First-principles data

B1 AgBr, +1% equibiaxial strain in (111), other strain components zero | r2SCAN (remark: without LO-TO splitting) | top optical phonon: 77 cm⁻¹ [observed: unstrained AgBr (Fm-3m): highest zone-centre phonon 79 cm⁻¹ (290 K, far-infrared reflection)]
Cu2NiCo (#25) | EAM (force field) (remark: without LO-TO splitting) | top optical phonon: 289 cm⁻¹
GaBP2 (#160) | PBEsol (remark: without LO-TO splitting) | top optical phonon: 730 cm⁻¹
ZnLi2 (#191) | PBEsol (remark: without LO-TO splitting) | top optical phonon: 391 cm⁻¹